Simulation summary

When Al2B4N3P3 (space group C222, #21) (+3% uniaxial strain parallel to [100]) is calculated with HSE06 hybrid DFT, the theoretical band gap is 1.07 eV. When VPtS3Te (space group P3m1, #156) is calculated with rVV10 (remark: without LO-TO splitting), the top zone-centre optical mode is 321 cm^-1. When Li2SrI4 (space group C2/m, #12) is calculated with DD-r²SCANH, the theoretical band gap is 6.46 eV. We ran r2SCAN meta-GGA on GaAl2PAs2 (space group Immm, #71) and found that its lowest zone-centre optic mode frequency (negative when imaginary) is 75.43 cm^-1. When Cd3ZnSe3Te (space group Cm) (at 4.5 GPa) is calculated with PET-OMAD-S (machine-learned potential), the lowest zone-centre optic mode frequency (negative when imaginary) is 12.97 cm^-1. When Ti3HfIn2 (space group P4/mmm) is calculated with DFT (PBEsol), the formation enthalpy is -0.14 eV atom⁻¹. When Sr2CdH6 (space group Fm-3m) (on the lattice of Ba2CdH6) is calculated with r2SCAN meta-GGA, the mean NN distance is 2.206 angstrom and the average of the 12 shortest interatomic distances from the Sr site is 2.890 angstrom. We ran HISS on AgZr3 (space group I4/mmm) (on the lattice of MgZr3) and found that its lowest zone-centre optic mode frequency (negative when imaginary) is 67.28 cm^-1. When V2CGe (space group P63/mmc, #194) (under 3 GPa) is calculated with r2SCAN meta-GGA, the atomic volume is 11.6 Å3/atom. We ran HSE06 hybrid DFT on Si4SnGe3 (space group P1, #1) and found that its ω_max(Γ) of the simulation cell is 496.7 cm^-1 and its mixing energy relative to SiGe and SiSn in the C2/c structure is 16.66 meV atom⁻¹. When Ti4Zn (space group I4/mmm, #139) is calculated with DFT (PBEsol), the atomic volume is 16.0 Å3/atom. When NaMgBN2 (space group I-4m2, #119) (-2.25% uniaxial strain parallel to [001]) is calculated with HSE06 hybrid DFT, the theoretical direct band gap is 4.084 eV. When LiSrP (space group P-6m2, #187) ((11-20)-plane biaxial strain: +1.2%) is calculated with SG4 (remark: without LO-TO splitting), the top zone-centre optical mode is 437 cm^-1. We ran HSE06 hybrid DFT on Cd3Mg2Se5 (space group R3m, #160) and found that its theoretical band gap is 1.94 eV. We ran r2SCAN meta-GGA on PbHg3S4 (space group I-42m, #121) and found that its atomic volume is 28.2 Å3/atom. When Na2SrAsF (space group P4/mmm, #123) is calculated with r2SCAN meta-GGA (remark: doubtful: two programs disagree under PBEsol), the orientationally averaged effective hole mass (harmonic average) is 0.364 m₀. When NaAlSe2 (space group C2/c, #15) ((001)-plane biaxial strain: +0.8%) is calculated with r²SCAN-L, the atomic volume is 24.9 Å3/atom. We ran DFT-LDA on NiRh2 (space group Immm, #71) and found that its atomic volume is 12.3 Å3/atom. We ran WC on TlPbTeBr (space group R3m, #160) and found that its orientationally averaged effective hole mass (harmonic average) is 0.479 m₀. We ran SCAN on Cu2YGaS4 (space group I-4, #82) and found that its theoretical direct band gap is 1.671 eV. When MgPb2SnS4 (space group P2/m, #10) is calculated with HSE06 hybrid DFT, the formation enthalpy is -0.71 eV atom⁻¹. We ran DFT (PBEsol) on Ba3ZrAl2O9 (space group P-3m1, #164) and found that its atomic volume is 12.7 Å3/atom. When AgTl3P2Se2 (space group P-4m2, #115) is calculated with PET-OMAD-S (machine-learned potential), the isotropic shear modulus μ (Hill approximation) is 20.41 GPa, the modulus of elasticity (Hill average) is 54.10 GPa, the elastic constant C11 is 86.03 GPa, the elastic constant C12 is 25.91 GPa, the elastic constant C13 is 42.99 GPa and the elastic constant C33 is 68.74 GPa. We ran HSE06 hybrid DFT on CrCdInF6 (space group P312, #149) and found that its net magnetization is 0.33 μB/atom. Experiment gives unstrained HgS (P3121) a highest zone-centre phonon of 342 cm⁻¹ (Raman and infrared spectroscopy). When cinnabar (mercuric sulfide) (space group P3221, #154) ((11-20)-plane biaxial strain: +0.8%) is calculated with r²SCAN+D3(BJ) (remark: without LO-TO splitting), the top zone-centre optical mode is 344 cm^-1. When LaPtGe3 (space group I4mm, #107) is calculated with r²SCAN-L, the atomic volume is 20.6 Å3/atom. When CsPdO6Cl (space group P312, #149) is calculated with MN12-L (remark: doubtful), the orientationally averaged effective hole mass (harmonic average) is 3.273 m₀. We ran HSE06 hybrid DFT on In3GaAl2N6 (space group P3m1, #156) ((0001)-plane biaxial strain: -1.2%) and found that its lattice constant a is 3.285 angstrom, its cell length c is 16.45 angstrom, its volumetric mass density is 5.963 g cm⁻³, its mean NN distance is 1.967 angstrom, its shortest center-to-vertex distance in the In coordination polyhedron is 2.079 angstrom and its maximum distance from In to its first-shell neighbors is 2.174 angstrom. When V2CSe2 (space group R-3m, #166) is calculated with r²SCAN+D3(BJ), the atomic volume is 14.9 Å3/atom. When Ga3AlN4 (space group P-43m) (+2.4% biaxial strain in the (001) plane) is calculated with PET-OMat-S (machine-learned potential), the strain energy E_s is 10.48 meV atom⁻¹ and the mean in-plane stress (negative in compression) is 5.978 GPa. We ran HSE06 hybrid DFT on nickel monosulfide (NiS) (space group Fm-3m, #225) (remark: doubtful: a missing or small moment may come from starting with too little spin, or none) and found that its mean density of states in a window of roughly ±0.4 eV centred on E_F is 0.498 states/eV per atom and its ω_max(Γ) of the simulation cell is 300.4 cm^-1. Measurements on SnTiO3 (R-3) find a bulk modulus of 23 GPa (synchrotron powder diffraction in a diamond anvil cell to 19 GPa). We ran PET-MAD-S 1.6 (machine-learned potential) on SnTiO3 (space group P21/m, #11) and found that its bulk elastic modulus is 35 GPa.